Simulation summary

crystal  symmetry  measured  method  volume [A^3/atom]
RuMgGe  P4/nmm  -  DFT (r2SCAN)  17.2
Y2SbSe  R-3m  -  DFT (r2SCAN)  26.9
Rh4GeSb3  Pm  -  r2SCAN+rVV10  17.6
In2SbTe3  Immm  -  r2SCAN+rVV10  30.5
K2PtTe2  Immm  -  r2SCAN+rVV10  31.8
ZnLi2SiS4  Pmn21  -  DFT (r2SCAN)  19.3
ordered In0.5Ga0.5Bi  I-42d  -  DFT (r2SCAN)  35.2
Ni2PuSi2  I4/mmm  -  DFT (r2SCAN)  15.0
Ga2Au2ZrHf  P-6m2  -  DFT (r2SCAN)  18.3
Ga7Ag8BSe8S8  P1  -  r2SCANh  22.3
In4As3N  P-43m  -  DFT (r2SCAN)  24.7
ZrTi3N  Cm  -  DFT (r2SCAN)  15.7
ordered HfSe1.5S1.5  Pm  -  optB88-vdW  22.8
nickel niobate  P42/mnm  NiNb2O6 (Pbcn): volume 11.09 Å³/atom (diffraction)  hybrid DFT (HSE06)  11.2
AlNd5Se4  I4/m  -  r2SCAN+rVV10  27.1
K4Zr5O12  P-3m1  volume 14.58 Å³/atom (diffraction)  hybrid DFT (HSE06)  14.6
PbNaRbO3  C2/c  -  DFT (r2SCAN)  17.2
VHf8Zn7F48  R-3  -  PBE0  16.4
BaAg2SnS4  I-42m  BaAg2SnS4 (I222): volume 24.78 Å³/atom (diffraction)  r2SCAN+rVV10  24.6
Ni6SiB2  Immm  -  DFT (PBEsol)  9.3
NiCo3O8  R-3m  -  r2SCAN+U+rVV10  9.9
YGe2  Cmmm  -  DFT (r2SCAN)  21.4
YCrO4  I41/amd  volume 13.17 Å³/atom (diffraction)  r2SCAN+U  13.2
Th3CoTe2  C2/m  -  DFT (r2SCAN)  29.9